Computed values

HSE06 run on RhSbS (P213) finished: calculated energy band gap = 1.50 eV
G0W0 with spin-orbit coupling run on Na4Nb3SbO12 (R-3) finished: calculated energy band gap = 4.25 eV
r²SCAN+rVV10 run on Sc3AlN (Pm-3m) finished: calculated energy band gap = 0.00 eV
HSE06 run on Rb3Nb3O6(BO3)2 (P31m) finished: calculated energy band gap = 4.06 eV
HSE06 run on LuAlF6 (R-3) finished: calculated energy band gap = 10.00 eV
DD-r²SCANH with spin-orbit coupling run on CsSiPTe (C2) finished: calculated energy band gap = 2.55 eV
HSE06 run on ScSI (Pmmn) finished: calculated energy band gap = 2.47 eV
HSE06 run on Cs3AuO (Pm-3m) finished: calculated energy band gap = 0.77 eV
HSE06 run on CdAs (Pbca) finished: calculated energy band gap = 0.66 eV
HSE06 run on Pb2DyTaO6 (R3) (remark: 4f levels left out) finished: calculated energy band gap = 4.06 eV
HSE06 run on AlGeTe3 (P-3m1) finished: calculated energy band gap = 0.00 eV
HSE06+D3 run on CuSbSe2 (Pnma) finished: calculated energy band gap = 0.61 eV [lab value: optical gap = 1.04 eV (taken as an indirect gap, at an unstated temperature, by diffuse reflectance, on a powder)]
HSE06 run on Ga2TeSe2 (Cc) finished: calculated energy band gap = 1.33 eV
r²SCAN+rVV10 run on Ca3N2H4 (R-3m) finished: calculated energy band gap = 2.40 eV
r2SCAN run on LiSnAs (Pca2_1) finished: calculated energy band gap = 0.68 eV
r²SCAN+D4 run on TaNbNF7 (P2_1) finished: calculated energy band gap = 2.23 eV
HSE06+D3 run on Tl2O (P6_3/mmc) finished: calculated energy band gap = 0.45 eV
r²SCAN+rVV10 run on Ba2PdH6 (C2/m) finished: calculated energy band gap = 2.08 eV
r2SCAN run on ordered CaMg1.5Hg1.5 (P6_3/mcm), spin-paired calculation finished: calculated energy band gap = 0.00 eV
HSE06 run on chalcopyrite ZnSiAs2 finished: calculated energy band gap = 1.75 eV [lab value: band gap = 1.7 eV (chalcopyrite, 298 K)]
PBEsol run on Ba2HfSnO6 (Fm-3m) finished: calculated energy band gap = 4.08 eV
HSE06 run on Bi4Po3 (R-3m) finished: calculated energy band gap = 0.00 eV
HSE06 run on AgAuTe (Cmcm) finished: calculated energy band gap = 0.43 eV
HSE06 run on RuSbAs (Pmn2_1) finished: calculated energy band gap = 0.77 eV